DFT results

| Formula | Symmetry | System | Theory | Remark | Volume [Å³/atom] | experiment |
|---|---|---|---|---|---|---|
| Co | Fm-3m | - | DFT (r2SCAN) | - | 10.8 | volume = 11.13 Å³/atom (291 K, diffraction) |
| LiZnC12 | P6/mmm | biaxial ε∥ = +0.8%, (11-20) plane | MACE-MPA-0 (machine-learned potential) | doubtful: it relaxed to a cell whose proportions differ from the given one's by over 8% | 12.2 | - |